Calculated properties

Task: estimate the r2SCAN+rVV10 result for SnSi2S6 (Fdd2).
Answer: volume per atom 25.1 Å³ per atom

Task: estimate the r2SCAN+rVV10 result for MgAlSbTe (Pc).
Answer: volume per atom 31.2 Å³ per atom

Q: What does r2SCAN give for SrBeBiH (P-3m1)?
A: The volume per atom is 20.4 Å³ per atom.

Task: estimate the r2SCAN+U result for HfV2O4(OH)2 (Pnma).
Answer: volume per atom 10.2 Å³ per atom

Experimentally, Zr3Al (Pm-3m) has a volume of 21.18 Å³/atom (diffraction).
Task: estimate the r2SCAN result for Zr3Al (Pm-3m).
Answer: volume per atom 21.0 Å³ per atom

Task: estimate the HSEsol result for Mg45Cd3N32 (R3).
Answer: volume per atom 12.2 Å³ per atom

Task: estimate the optB86b-vdW result for Ru11TcO47Br (P1).
Answer: volume per atom 16.1 Å³ per atom

Task: estimate the r2SCAN+U result for Ba24Co7O36(NO4) (P-4m2).
Answer: volume per atom 17.1 Å³ per atom

Q: What does r2SCAN give for PaPt5Si (P4/mmm)?
A: The volume per atom is 16.9 Å³ per atom.

Q: What does r2SCAN+rVV10 give for Hf3AgTe (P4/nmm)?
A: The volume per atom is 22.2 Å³ per atom.

Q: What does r2SCAN+U+rVV10 give for TiF4 (P1)?
A: The volume per atom is 13.6 Å³ per atom.

Q: What does r2SCAN+rVV10 give for LiIn3Al2As4Te2 (P-4m2)?
A: The volume per atom is 27.5 Å³ per atom.